Simulation summary

Q: What does HSE06 give for Al<sub>7</sub>Sb<sub>5</sub>As<sub>2</sub> (R3m) (under an applied pressure of 4.5 GPa)?
A: The a is 4.171 Å, the c is 71.70 Å, the ρ<sub>calc</sub> is 4.369 g cm⁻³, the mean NN distance is 2.530 Å, the shortest Sb–neighbor distance in the first coordination shell is 2.582 Å and the maximum first-shell bond length around antimony is 2.610 Å.

Task: estimate the r2SCAN result for In<sub>4</sub>HgPd (P4/mmm).
Answer: a 4.615 Å, c 6.848 Å, ρ<sub>calc</sub> 8.724 g cm⁻³ and mean NN distance 2.817 Å

Experiment gives unstrained Sb4Te3 (laitakarite type, R-3m) a = 4.26, c = 41.55 Å.
Task: estimate the r2SCAN result for Sb4Te3 (R-3m) (-4.5% uniaxial strain along [11-20]).
Answer: a 4.295 Å, ρ<sub>calc</sub> 6.198 g cm⁻³, mean NN distance 2.976 Å, shortest Sb–neighbor distance in the first coordination shell 2.884 Å, maximum first-shell bond length around antimony 3.169 Å and avg. transverse strain ε<sub>T</sub> 2.294 %

Q: What does r2SCAN give for Ca2Ga2O5 (Ima2)?
A: The a is 14.62 Å, the length of lattice vector b is 5.589 Å, the c is 5.365 Å, the ρ<sub>calc</sub> is 4.539 g cm⁻³, the mean NN distance is 1.979 Å and the shortest Ca–neighbor distance in the first coordination shell is 2.316 Å.

Q: What does r2SCAN give for Pd<sub>2</sub>Nb (Immm) (+2% strain applied along the [100] axis)?
A: The a is 2.888 Å, the length of lattice vector b is 3.868 Å, the c is 8.421 Å, the ρ<sub>calc</sub> is 10.79 g cm⁻³, the mean NN distance is 2.789 Å and the shortest Pd–neighbor distance in the first coordination shell is 2.789 Å.

Experimentally, SnS2 (R-3m) has a = 3.64, c = 53 Å (rhombohedral R-3m). Experimentally, SnS2 (α) has a density of 4.5 g/cm³.
Task: estimate the r2SCAN+D3(BJ) result for SnS<sub>2</sub> (R-3m).
Answer: a 3.658 Å, c 53.49 Å, ρ<sub>calc</sub> 4.407 g cm⁻³ and mean NN distance 2.569 Å

Task: estimate the HSE06+D3 result for NOCl (Pnma) (under an applied pressure of 4 GPa).
Answer: a 4.902 Å, length of lattice vector b 3.443 Å, c 11.00 Å, ρ<sub>calc</sub> 2.342 g cm⁻³, mean NN distance 1.544 Å and shortest O–neighbor distance in the first coordination shell 1.114 Å

Experiment gives Sn3F8 (P21/c) a = 5.215, b = 5.321 Å (single crystal, single-crystal X-ray diffraction, on the paper's own axes).
Task: estimate the r2SCAN+rVV10 result for Sn<sub>3</sub>F<sub>8</sub> (P2<sub>1</sub>/c).
Answer: a 5.045 Å, length of lattice vector b 5.277 Å, c 13.37 Å, ρ<sub>calc</sub> 5.116 g cm⁻³, mean NN distance 2.020 Å and conventional unit cell angle β 112.1 deg

Q: What does r2SCAN give for Ga<sub>3</sub>PtCd<sub>3</sub>Ge<sub>2</sub> (P-62m) (under an applied pressure of 3 GPa)?
A: The a is 6.903 Å, the c is 4.021 Å, the ρ<sub>calc</sub> is 8.876 g cm⁻³, the mean NN distance is 2.679 Å, the shortest Ga–neighbor distance in the first coordination shell is 2.638 Å and the maximum first-shell bond length around gallium is 3.161 Å.

Q: What does r2SCAN give for CoNiCu3 (Imm2)?
A: The a is 2.478 Å, the length of lattice vector b is 3.621 Å, the c is 12.49 Å, the ρ<sub>calc</sub> is 9.135 g cm⁻³, the mean NN distance is 2.458 Å and the shortest Cu–neighbor distance in the first coordination shell is 2.466 Å.

Task: estimate the r2SCAN result for Ga<sub>2</sub>Ti<sub>2</sub>Fe (P4/mbm).
Answer: a 6.457 Å, c 3.660 Å, ρ<sub>calc</sub> 6.334 g cm⁻³ and mean NN distance 2.514 Å

When AgCd2GaS4 (Pmn21) is measured, a = 8.139, b = 6.939, c = 6.601 Å (on the paper's own axes). When unstrained AgCd2GaS4 (orthorhombic, Pmn21) is measured, the density is 4.726 g/cm³ (X-ray density).
Task: estimate the r2SCAN result for AgCd2GaS4 (Pmn21) (-3% biaxial strain in the (001) plane).
Answer: a 7.930 Å, length of lattice vector b 6.720 Å, c 6.816 Å, ρ<sub>calc</sub> 4.852 g cm⁻³, mean NN distance 2.358 Å and shortest S–neighbor distance in the first coordination shell 2.263 Å

Q: What does r2SCAN give for NiPd<sub>4</sub>Ru<sub>4</sub> (I4/mmm) (+2% strain applied along the [001] axis)?
A: The a is 8.098 Å, the c is 3.848 Å, the ρ<sub>calc</sub> is 11.70 g cm⁻³, the mean NN distance is 2.611 Å, the shortest Ni–neighbor distance in the first coordination shell is 2.700 Å and the maximum first-shell bond length around nickel is 2.789 Å.

Task: estimate the r2SCAN result for HgInGa4Se8 (P-42m) (-0.5% biaxial strain in the (001) plane).
Answer: a 5.599 Å, c 11.88 Å, ρ<sub>calc</sub> 5.465 g cm⁻³, mean NN distance 2.487 Å, shortest Se–neighbor distance in the first coordination shell 2.445 Å and maximum first-shell bond length around selenium 2.679 Å

Task: estimate the r2SCAN result for Ni<sub>2</sub>PdPt<sub>2</sub>Co<sub>3</sub> (Pmmm) (+2.4% strain applied along the [001] axis).
Answer: a 3.603 Å, length of lattice vector b 3.678 Å, c 7.693 Å, ρ<sub>calc</sub> 12.88 g cm⁻³, mean NN distance 2.574 Å and shortest Pt–neighbor distance in the first coordination shell 2.572 Å

Measurements on CH5NO2 (Pc) find a = 3.775, b = 4.674, c = 9.095 Å (single crystal, 200 K, single-crystal X-ray diffraction, on the paper's own axes).
Task: estimate the HSE06+D3 result for CH<sub>5</sub>NO<sub>2</sub> (Pc) (under an applied pressure of 1 GPa).
Answer: a 3.615 Å, length of lattice vector b 4.578 Å, c 8.903 Å, ρ<sub>calc</sub> 1.421 g cm⁻³, mean NN distance 1.098 Å and shortest C–neighbor distance in the first coordination shell 1.103 Å

As measured, unstrained Ti2MgO4 (spinel, Fd-3m) has a = 8.474 Å (normal spinel) and a density of 4.05 g/cm³ (pycnometry).
Q: What does r2SCAN give for cubic Ti<sub>2</sub>MgO<sub>4</sub> ((111) biaxial strain, ε = -3.6%)?
A: The a is 8.371 Å, the ρ<sub>calc</sub> is 4.184 g cm⁻³, the mean NN distance is 1.952 Å, the shortest Ti–neighbor distance in the first coordination shell is 2.024 Å, the maximum first-shell bond length around titanium is 2.037 Å and the out-of-plane strain normal to (111) is 3.772 %.

Q: What does r2SCAN give for WScO<sub>4</sub> (Cmmm)?
A: The a is 6.654 Å, the length of lattice vector b is 6.939 Å, the c is 3.009 Å, the ρ<sub>calc</sub> is 6.998 g cm⁻³ and the mean NN distance is 1.971 Å.

Q: What does r2SCAN give for Ca2Y4Au4ZnAgIn6 (Imm2)?
A: The a is 7.699 Å, the length of lattice vector b is 13.62 Å, the c is 7.852 Å, the ρ<sub>calc</sub> is 8.413 g cm⁻³ and the mean NN distance is 2.925 Å.

Q: What does r2SCAN give for CaP4 (P21/c)?
A: The a is 5.728 Å, the length of lattice vector b is 5.232 Å, the c is 7.803 Å, the ρ<sub>calc</sub> is 2.353 g cm⁻³, the mean NN distance is 2.303 Å and the conventional unit cell angle β is 98.23 deg.

Q: What does r2SCAN give for Sc<sub>2</sub>AsSb (P4/mmm)?
A: The a is 4.028 Å, the c is 5.704 Å, the ρ<sub>calc</sub> is 5.141 g cm⁻³ and the mean NN distance is 2.849 Å.

Task: estimate the PBEsol result for LiMnBi (P4/nmm).
Answer: a 4.467 Å, c 6.746 Å, ρ<sub>calc</sub> 6.682 g cm⁻³ and mean NN distance 2.786 Å

Task: estimate the r2SCAN result for Pt3Ni3Cd2 (Pmmm).
Answer: a 3.842 Å, length of lattice vector b 3.941 Å, c 7.667 Å, ρ<sub>calc</sub> 14.10 g cm⁻³ and mean NN distance 2.698 Å

Task: estimate the r2SCAN result for Mo<sub>4</sub>WTa<sub>5</sub> (P4/mmm).
Answer: a 3.215 Å, c 16.13 Å, ρ<sub>calc</sub> 14.66 g cm⁻³ and mean NN distance 2.785 Å

Q: What does r2SCAN give for SrZnBiSb (I4/mmm)?
A: The a is 4.501 Å, the c is 22.97 Å, the ρ<sub>calc</sub> is 6.905 g cm⁻³ and the mean NN distance is 3.050 Å.

Q: What does r2SCAN give for YCa<sub>3</sub> (Cmmm) (under an applied pressure of 4 GPa)?
A: The a is 3.959 Å, the length of lattice vector b is 5.788 Å, the c is 11.94 Å, the ρ<sub>calc</sub> is 2.539 g cm⁻³, the mean NN distance is 3.506 Å and the shortest Ca–neighbor distance in the first coordination shell is 3.506 Å.

Q: What does HSE06 give for Nb<sub>4</sub>Sr<sub>2</sub>Ba<sub>3</sub>O<sub>15</sub> (P3m1)?
A: The a is 5.737 Å, the c is 11.69 Å, the ρ<sub>calc</sub> is 5.972 g cm⁻³ and the mean NN distance is 2.070 Å.

Q: What does r2SCAN give for Sn13C (I-4m2) (at 1 GPa)?
A: The a is 4.456 Å, the c is 44.49 Å, the ρ<sub>calc</sub> is 5.847 g cm⁻³, the mean NN distance is 2.713 Å, the shortest Sn–neighbor distance in the first coordination shell is 2.440 Å and the maximum first-shell bond length around tin is 2.808 Å.

Q: What does r2SCAN give for CaSeO<sub>3</sub> (P2<sub>1</sub>/c) ((010) biaxial strain, ε = +0.75%)?
A: The a is 6.449 Å, the length of lattice vector b is 6.787 Å, the c is 8.253 Å, the ρ<sub>calc</sub> is 3.853 g cm⁻³, the mean NN distance is 1.839 Å and the shortest O–neighbor distance in the first coordination shell is 1.700 Å.

Task: estimate the PBEsol result for RhIrMnV (Pmmm) ((001) biaxial strain, ε = +4.5%) (remark: doubtful).
Answer: a 3.786 Å, length of lattice vector b 3.938 Å, c 3.614 Å, ρ<sub>calc</sub> 12.36 g cm⁻³, mean NN distance 2.617 Å and shortest Mn–neighbor distance in the first coordination shell 2.617 Å

Task: estimate the r2SCAN+D3(BJ) result for PtTi<sub>2</sub>Te<sub>6</sub> (C2/m) (under an applied pressure of 6 GPa).
Answer: a 16.16 Å, length of lattice vector b 3.736 Å, c 7.598 Å, ρ<sub>calc</sub> 7.970 g cm⁻³, mean NN distance 2.684 Å and mean bond length between the Te site and its 3 nearest neighbours 2.700 Å

Task: estimate the HSE06 result for Y<sub>2</sub>Ba<sub>2</sub>O<sub>5</sub> (P4/mmm).
Answer: a 4.371 Å, c 8.423 Å, ρ<sub>calc</sub> 5.494 g cm⁻³ and mean NN distance 2.340 Å